Calculated properties

Crystal  Symmetry  Case  Functional  Remark  Result  experiment
Ti$_4$C$_3$  R3m  uniaxially strained by -2% along [0001]  MACE-MPA-0 (machine-learned potential)  -  energy relative to the unstrained cell 3.892 meV/atom; uniaxial stress, positive in tension -5.275 GPa  -
LaAlSi  I4$_1$md  +1% biaxial strain parallel to (001)  PBE  -  lowest optical phonon at the zone centre (negative if imaginary) 105.8 cm⁻¹  -
Sc3GaO6  R3  -  r2SCAN  -  theoretical smallest direct gap 4.969 eV  -
Sb$_4$S$_3$Te$_3$  -  atomically thin sheet, +2% in-plane biaxial strain  HSEsol  -  theoretical smallest direct gap 1.356 eV  -
Ni$_2$NCl  P3m1  -  PET-OMat-S (machine-learned potential)  without LO-TO splitting  highest zone-center phonon frequency 695 cm-1  -
Ag$_3$In$_5$Sn$_3$Sb  Amm2  -  PBE  -  density of states within about 0.4 eV of the Fermi level 0.432 states/eV per atom  -
Nb$_2$HfN$_3$  Immm  pressurized to 3 GPa  r2SCAN  -  density of states within about 0.2 eV of the Fermi level 0.274 states/eV per atom  -
CsLiH$_4$SO$_5$  Cm  -3% biaxial strain parallel to (001)  HSE06@PBE  -  theoretical band gap 6.00 eV  -
Zr$_2$S$_3$Se  P3m1  -  r2SCAN  -  theoretical smallest direct gap 1.321 eV  -
RbN$_2$  I4/mmm  -1.5% biaxial strain parallel to (100)  PBEsol  -  lowest optical phonon at the zone centre (negative if imaginary) 160.6 cm⁻¹  -
GaAlNP  Pmm2  +1% biaxial strain in the (001) plane  LDA  doubtful  density of states within about 0.2 eV of the Fermi level 0.032 states/eV per atom  -
Li$_2$CrTe$_2$  P$\bar{4}$m2  -  PBE  -  formation energy -0.54 eV/atom  -
SnCuO2  P4mm  at 3 GPa  PBE+D3(BJ)  doubtful  lattice constant a 3.865 Å; lattice constant c 3.698 Å  -
SrBaTi$_2$O$_6$  P4/mmm  -1% biaxial strain parallel to (001)  PBEsol  -  energy relative to the unstrained cell 2.915 meV/atom; mean in-plane stress, positive in tension -3.939 GPa  -
Hg$_2$Zn$_2$As$_2$BrCl  P3m1  at the lattice parameters of Hg$_2$Zn$_2$P$_2$BrCl  PBEsol  -  mean distance to the nearest neighbour 2.439 Å; mean distance from the As site to its 4 nearest neighbours 2.375 Å  -
Al3InP4  Amm2  +2.25% uniaxial strain along [100]  GFN1-xTB (tight binding)  -  energy relative to the unstrained cell 2.990 meV/atom; uniaxial stress, positive in tension 1.840 GPa  -
Pt$_3$NiGeSi$_3$  Pm  -  LDA  doubtful: it includes the strain energy of another functional's geometry  formation energy -0.63 eV/atom  -
GeSb$_2$Te$_4$  -  atomically thin sheet, in-plane uniaxial ε = +1%, ⊥ shortest lattice translation  LDA  -  energy relative to the unstrained cell 0.512 meV/atom; uniaxial stress, positive in tension 0.927 N/m  -
LiLa$_4$AuO$_8$  Cmmm  uniaxially strained by +4.5% along [001]  r2SCAN+D3(BJ)  -  theoretical smallest direct gap 2.013 eV  -
vacancy-ordered double perovskite Cs₂PtCl₆  -  +0.5% uniaxial deformation along [111]  SCAN  -  hole mass (harmonic mean over directions) 3.523 m_e; energy relative to the unstrained cell 0.002 meV/atom; uniaxial stress, positive in tension 0.128 GPa  -
Ni$_3$Ag$_3$Sn$_2$  P4mm  pressurized to 10 GPa  PBE  -  density of states within about 0.2 eV of the Fermi level 0.449 states/eV per atom  -
CuFeHf$_2$O$_6$  R3  -  MACE-MPA-0 (machine-learned potential)  -  lowest optical phonon at the zone centre (negative if imaginary) 82.56 cm⁻¹  -
Rb$_2$AgSb  Cmcm  -  PET-OMat-S (machine-learned potential)  -  volume 39.6 Å³/atom  -
ScAlN$_2$  P3m1  -  PBE  -  elastic constant C33 216.8 GPa; elastic constant C44 62.46 GPa; Poisson's ratio (Hill average) 0.318; longitudinal speed of sound in a polycrystal 8.661 km/s; transverse speed of sound in a polycrystal 4.476 km/s; elastic Debye temperature 641.7 K  -
Ti$_2$SC  P6$_3$/mmc  -  LDA  -  density of states within about 0.2 eV of the Fermi level 0.248 states/eV per atom  -
SrAl$_4$O$_7$  C2/c  uniaxially strained by -3.6% along [100]  PBEsol  -  volume 12.9 Å³/atom  unstrained SrAl4O7 (C2/c): volume 13.03 Å³/atom (diffraction)
NaCaLaI$_6$  P312  -  HSE06@PBE  doubtful  theoretical smallest direct gap 6.082 eV  -
HfSnSi$_2$O$_8$  Pmmm  -  PBEsol  -  transverse speed of sound in a polycrystal 4.203 km/s; elastic Debye temperature 642.8 K  -
Li$_2$LuInO$_4$  I$\bar{4}$m2  -  PBE  -  bulk modulus 92 GPa  -
AlBN$_2$  P3m1  pressurized to 4 GPa  GW (G0W0 from PBE)  -  theoretical band gap 5.51 eV  -
anti-CdI2-type Ti2O  P-3m1  -  PBE  -  resistivity times mean free path, ρλ (in the basal plane) 21.70 10⁻¹⁶ Ω m²; resistivity times mean free path, ρλ (along c) 10.50 10⁻¹⁶ Ω m²  -
wurtzite InSb  P63mc  -0.5% biaxial strain in the (0001) plane  LDA  -  lowest optical phonon at the zone centre (negative if imaginary) 28.43 cm⁻¹  -